DFT results

Experimentally, Mn3Sn (P63/mmc) has a bulk modulus of 64.5 GPa (hexagonal kagome, antiferromagnetic, single crystal, 300 K, resonant ultrasound spectroscopy). Mn3Sn in P63/mmc was studied in PBEsol, Reuss's bound at 300 K, on the crystal relaxed again in that, where its K_0 equals 125 GPa. MoO7SeZn2 in P2_1, #4 was studied in r²SCAN+D3 (remark: D3 may have made this false), where its calculated E_g^dir equals 4.12 eV. Measurements on HgCr2S4 (Fd-3m) find a = 10.235 Å (spinel). Within HSE06+D3, spinel mercury chromium sulfide (remark: D3 may have made this false) is found to have a length of lattice vector a of 10.181 Å. In the lab, NbSe3 (P21/m) shows a volume of 21.39 Å³/atom (diffraction). niobium triselenide (NbSe3) in P2_1/m, #11 was studied in r²SCANh, where its V/N equals 22.5 Å³ per atom. Within MS2, CoBr2 in P-3m1 is found to have an aggregate shear modulus of 7.57 GPa, an isotropic Young's modulus of 19.3 GPa, a ν_iso of 0.273, an elastic stiffness coefficient c11 of 63.9 GPa, an elastic stiffness coefficient c12 of 21.7 GPa and an elastic stiffness coefficient c13 of 4.6 GPa. In the lab, ScCl3 (R-3) shows a volume of 26.11 Å³/atom (293 K, diffraction). scandium chloride (ScCl3) in R-3, #148 was studied in AM05 (remark: it relaxed far from the starting structure), where its V/N equals 42.1 Å³ per atom. chromium(II) fluoride (CrF2) in P2_1/c, #14 was studied in r²SCAN0 (remark: in its own antiferromagnetic order), where its total magnetic moment per atom equals 0.00 μB/atom. Measurements on Sb (R-3m) find a C33 of 45 GPa (single crystal, 295 K), a C44 of 39.3 GPa (single crystal, 295 K) and a C66 of 34.2 GPa (single crystal, ultrasonic pulse echo). Within rVV10, rhombohedral antimony in R-3m, #166 is found to have an elastic stiffness coefficient c33 of 38.0 GPa, an elastic stiffness coefficient c44 of 26.1 GPa and an elastic stiffness coefficient c66 of 31.8 GPa. Within r²SCAN+U, copper metaborate CuB2O4 is found to have a Cu spin magnetic moment m_s of 0.73 μ_B. Experimentally, Th2S3 (Pnma) has a formation enthalpy of -262 kcal/mol (298 K). thorium sesquisulfide (Th2S3) in Pnma, #62 was studied in r²SCAN0, where its ΔE_f equals -2.36 eV per atom. CuSCN in Pbca was studied in PBEsol, where its ΔE_f equals 0.18 eV per atom. Experimentally, Fe2As (P4/nmm) has a = 3.634, c = 5.985 Å (Cu2Sb type). Within revPBE, diiron arsenide (Fe2As) in P4/nmm, #129 is found to have a length of lattice vector a of 3.760 Å and a c lattice constant of 5.753 Å. Within HSE06, chalcopyrite ZnGeP2 in I-42d is found to have an aggregate shear modulus of 53.6 GPa, an isotropic Young's modulus of 132 GPa, a ν_iso of 0.235, an elastic stiffness coefficient c11 of 133 GPa, an elastic stiffness coefficient c12 of 56.2 GPa and an elastic stiffness coefficient c13 of 59.3 GPa. When SrCO3 (Pnma) is measured, the bulk modulus is 59 GPa (strontianite (aragonite type), single crystal, 298 K, adiabatic, from single-crystal stiffnesses, Brillouin spectroscopy). Within r²SCAN+rVV10, Reuss's bound, as under hydrostatic pressure, strontianite (strontium carbonate) in Pnma, #62 is found to have a K_0 of 65 GPa. dicalcium cuprate (Ca2CuO3) in Immm, #71 was studied in optB86b-vdW, where its K_0 equals 120 GPa. When EuGe3Ir (I4mm) is measured, a = 4.43, c = 10.041 Å (tetragonal BaNiSn3-type, powder XRD). Within B3LYP, EuGe3Ir in I4mm, #107 is found to have a length of lattice vector a of 4.533 Å and a c lattice constant of 10.189 Å. Measurements on Cs3Sb2Cl9 (P321) find a band gap of 2.96 eV (powder, diffuse reflectance). α-Cs3Sb2Cl9 in P321 (on the r2SCAN+rVV10 structure) was studied in evGW0, where its calculated energy gap equals 4.08 eV. In experiments on HgSe (F-43m), a = 6.085 Å (tiemannite, synthetic, X-ray diffraction). zinc-blende HgSe in F-43m was studied in revPBE+D3, where its length of lattice vector a equals 6.149 Å. Measurements on V2O5 (Pmmn) find an optical gap of 2.31 eV (powder, diffuse reflectance). α-vanadium pentoxide (lattice parameters and atomic positions from r2SCAN+rVV10) was studied in PBE0, where its calculated energy gap equals 4.02 eV. When BeO (P63mc) is measured, the highest zone-centre phonon is 1097 cm⁻¹ (bromellite, Raman). Within revPBE+D3, wurtzite BeO in P63mc (remark: without LO-TO splitting) is found to have a maximum zone-center phonon frequency (no LO-TO splitting) of 884 cm^-1. When Li2BeF4 (R-3) is measured, the formation enthalpy is -543.4 kcal/mol, or -3.366 eV/atom (298 K). Within LAK, phenakite-type FLiBe is found to have a ΔE_f of -3.38 eV per atom. Within r²SCAN+rVV10, corrected for spin-orbit coupling, AgBiP2S6 in P-1, #2 is found to have a ΔE_f of -0.32 eV per atom. Experiment gives Cd2O7Re2 (Fd-3m) a band gap of 0 eV (pyrochlore, a metal, no gap). Within HSE06+D3, cubic pyrochlore Cd2O7Re2 is found to have a calculated energy gap of 0.00 eV. B2O10Pb4S in P2_1/c, #14 was studied in r2SCAN, where its length of lattice vector a equals 6.983 Å, its unit cell dimension b equals 15.913 Å, its c lattice constant equals 9.572 Å and its β equals 109.64 deg. iron pyroborate (Fe2B2O5) in P-1, #2 was studied in BEEF-vdW, where its ΔE_f equals -1.74 eV per atom. In the lab, AlP (F-43m) shows an electronic permittivity of 7.54. Within PBEsol, B3 aluminum phosphide (single point on the r2SCAN geometry) (remark: on the structure from r²SCAN) is found to have a clamped-ion dielectric permittivity ε(∞) of 8.31. Within PBE0, Cs2O12TeW3 in P6_3, #173 is found to have a calculated E_g^dir of 4.89 eV. When RbI (Fm-3m) is measured, the refractive index is 1.62 (wavelength 1-8 um). Within r²SCAN with spin-orbit coupling, by independent particles and with the shift to HSE06's gap, at 589 nm, rocksalt rubidium iodide (lattice parameters and atomic positions from r2SCAN+rVV10) is found to have a refractive index n of 1.74 and a linear birefringence of 0.000. In experiments on Be2C (Fm-3m), the Young's modulus is 314.4 GPa (CaF2 type) and the Poisson's ratio is 0.1 (ceramic, 298 K, hot pressed, 92% dense, 90-96% pure). Within r2SCAN, antifluorite beryllium carbide is found to have an aggregate shear modulus of 239 GPa, an isotropic Young's modulus of 515 GPa, a ν_iso of 0.0787, an elastic stiffness coefficient c11 of 599 GPa, an elastic stiffness coefficient c12 of 6.2 GPa and an elastic stiffness coefficient c13 of 6.2 GPa. In the lab, Sr(OH)2 (Pnma) shows a formation enthalpy of -959 kJ/mol (298 K). Within r²SCAN+D3, strontium hydroxide (Sr(OH)2) in Pnma, #62 is found to have a ΔE_f of -2.01 eV per atom. Measurements on FeSi (P213) find a C44 of 125.2 GPa (single crystal, 300 K). Within PBE0, ε-iron monosilicide is found to have an elastic stiffness coefficient c33 of 308 GPa, an elastic stiffness coefficient c44 of 137 GPa and an elastic stiffness coefficient c66 of 137 GPa. Measurements on ZnTe (F-43m) find a band gap of 2.2 eV (sphalerite). Within evGW0, zinc telluride (ZnTe) (lattice parameters and atomic positions from r2SCAN+rVV10) is found to have a calculated E_g^dir of 2.78 eV.